the thorium silicide ThSi2 (space group P6/mmm) was studied in BEEF-vdW, where its lattice constant a equals 4.116 Å and its lattice constant c equals 4.166 Å. When ThSi2 (P6/mmm) is measured, a = 4.136, c = 4.126 Å (AlB2 type, low-temperature form).
Within DFT-r2SCAN, rock-salt SrTe (space group Fm-3m) is found to have a cohesive energy of 4.07 eV per atom. In the lab, SrTe (Fm-3m) shows a cohesive energy of 660 kJ/mol (heats of formation).
wurtzite CdSe was studied in vdW-DF3-opt2, where its elastic constant C33 equals 77.8 GPa, its elastic constant C44 equals 11.5 GPa and its elastic constant C66 equals 12.7 GPa. When it is measured, the C33 is 84.51 GPa (single crystal, 298 K), the C44 is 13.4 GPa and the C66 is 14.45 GPa (single crystal, 298 K, constant electric field).
the calcium tin oxide CaSnO3 (space group Pnma) was studied in DFT-PBEsol, where its volume equals 12.3 Å³/atom. Experimentally, it has a volume of 12.42 Å³/atom (diffraction).
Within HSEsol, Ba2GdNbO6 double perovskite (space group I4/m) is found to have a spin moment of Gd of 6.84 μB.
Within revPBE+D3, CoNb2O6 (space group Pbcn) (remark: D3 may have made this false) is found to have a formation energy of -2.11 eV/atom.
Within DFT-PBEsol, CaCl2-type CaBr2 is found to have a formation energy of -2.03 eV/atom. In the lab, it shows a formation enthalpy of -683.2 kJ/mol (single crystal, 298.15 K, solution calorimetry).
Within PBE0, monoclinic Sr2CaWO6 is found to have a calculated least direct gap of 5.52 eV. In experiments on it, the band gap is 3.51 eV (double perovskite, powder, optical gap quoted from earlier work).
wurtzite InN (space group P63mc) was studied in PBE0, where its isotropic shear modulus equals 61.9 GPa, its isotropic Young's modulus equals 163 GPa, its isotropic Poisson's ratio equals 0.313, its elastic constant C11 equals 236 GPa, its elastic constant C12 equals 112 GPa and its elastic constant C13 equals 93.0 GPa. When it is measured, the C12 is 104 GPa (298 K). When InN (P63mc) is measured, the C11 is 225 GPa (film, grazing-incidence inelastic x-ray scattering) and the C13 is 108 GPa (film, grazing-incidence inelastic x-ray scattering).
Within r²SCAN+D3, orthorhombic La4Ni3O10 (space group Cmce) is found to have a volume of 12.1 Å³/atom. Measurements on La4Ni3O10 (Cmce) find a volume of 12.16 Å³/atom (diffraction).
Pb4(BO3)2(SO4) (space group P21/c) was studied in DFT-r2SCAN, where its formation energy equals -1.80 eV/atom.
bcc Cs was studied in DFT-r2SCAN, where its bulk modulus equals 2 GPa. In the lab, it shows a bulk modulus of 2 GPa (298 K, isothermal).
the lithium nitride LiN3 (space group C2/m) was studied in MS2, Reuss's bound, as under hydrostatic pressure, where its bulk modulus equals 29 GPa. Measurements on LiN3 (C2/m) find a bulk modulus of 19.1 GPa (equation of state).
Within MS2, orthorhombic GeS2 (space group Fdd2) (remark: it relaxed far from the starting structure) is found to have a volume of 28.3 Å³/atom. Experiment gives GeS2 (Fdd2) a volume of 24.82 Å³/atom (diffraction).
Within vdW-DF3-opt2, the cesium mercury sulfide Cs2Hg6S7 (space group P42nm) is found to have a formation energy of -0.46 eV/atom.
α-quartz-type GaAsO4 was studied in r²SCAN0, where its isotropic shear modulus equals 24.2 GPa, its isotropic Young's modulus equals 59.5 GPa, its isotropic Poisson's ratio equals 0.229, its elastic constant C11 equals 55.5 GPa, its elastic constant C12 equals 20.7 GPa and its elastic constant C13 equals 22.4 GPa. Experiment gives GaAsO4 (P3121) a C11 of 59.32 GPa (single crystal, Brillouin spectroscopy) and a C12 of 21.1 GPa (single crystal, Brillouin spectroscopy).
the scandium chromium oxide Sc3CrO6 (space group R-3) was studied in HSE06+D3 (remark: in its own antiferromagnetic order), where its magnetic moment equals 0.00 μB/atom.
Heusler Ni2HfAl (space group Fm-3m) was studied in vdW-DF-cx, where its magnetic moment equals 0.00 μB/atom.
Nb3Au intermetallic (space group Pm-3n) was studied in r²SCAN+D3, where its magnetic moment equals 0.14 μB/atom.
layered LiVO2 (space group R-3m) was studied in LAK, where its lattice constant a equals 2.939 Å and its lattice constant c equals 14.581 Å. Measurements on it find a = 2.84, c = 14.7 Å (α-NaFeO2 type).
CuCd(SeO3)2 (space group P21/c) was studied in DFT-PBE, where its lattice constant a equals 7.370 Å, its lattice constant b equals 11.878 Å, its lattice constant c equals 7.429 Å and its cell angle β equals 95.89 degrees.
Within r²SCAN+D3, spinel ZnFe2O4 (space group Fd-3m) (remark: without LO-TO splitting) is found to have a highest zone-center phonon of 657 cm-1. In the lab, it shows a highest zone-centre phonon of 647 cm⁻¹ (spinel, 300 K, Raman spectroscopy).
Within DFT (LDA), B1 LaS is found to have an isotropic shear modulus of 44.0 GPa, an isotropic Young's modulus of 115 GPa, an isotropic Poisson's ratio of 0.301, an elastic constant C11 of 235 GPa, an elastic constant C12 of 26.3 GPa and an elastic constant C13 of 26.3 GPa.
Within B3LYP, spinel NiCr2O4 (space group Fd-3m) is found to have a spin moment of Ni of 1.65 μB and a spin moment of Cr of 2.44 μB. Measurements on NiCr2O4 (Fddd) find an ordered moment of 1.83 μB (for Ni, 2 K, neutron powder diffraction) and an ordered moment of 1.49 μB (for Cr, 2 K, neutron powder diffraction).
BaZnOS (space group Cmcm) was studied in DFT-PBEsol, where its volume equals 18.9 Å³/atom. Measurements on it find a volume of 19.47 Å³/atom (240 K, diffraction).
Within r²SCAN0, Rb3Sb2Br9 (space group P-3m1) is found to have a calculated least direct gap of 3.21 eV. As measured, Rb3Sb2Br9 (P-3m1) has an optical gap of 2.48 eV (at an unstated temperature).
Within DFT-r2SCAN, natrotantite (Na2Ta4O11) is found to have a cohesive energy of 6.83 eV per atom.
spinel MgCr2O4 was studied in rev-vdW-DF2, where its volume equals 10.4 Å³/atom. Experimentally, it has a volume of 10.33 Å³/atom (diffraction).
Within revTPSS, the yttrium gold germanide YAuGe (space group P63mc) is found to have a lattice constant a of 4.424 Å and a lattice constant c of 7.231 Å. When it is measured, a = 4.406, c = 7.301 Å (single crystal, 295 K, single-crystal X-ray diffraction).
ferroelectric LiTaO3 (space group R3c) (on the r2SCAN structure) was studied in LC-ωPBE, where its calculated band gap equals 10.95 eV. Measurements on it find an optical gap of 4.7 eV (near-stoichiometric ferroelectric LiTaO3, UV-visible-NIR absorption).
Within DFT-r2SCAN, phenacite-type Li2MoO4 is found to have a static dielectric constant of 5.3. When it is measured, the static permittivity is 5.61 (ceramic, microwave, cold sintered, 95.7% dense).
Within DFT (LDA), T′-Nd2CuO4 (remark: 4f moments left out) is found to have a magnetic moment of 0.00 μB/atom.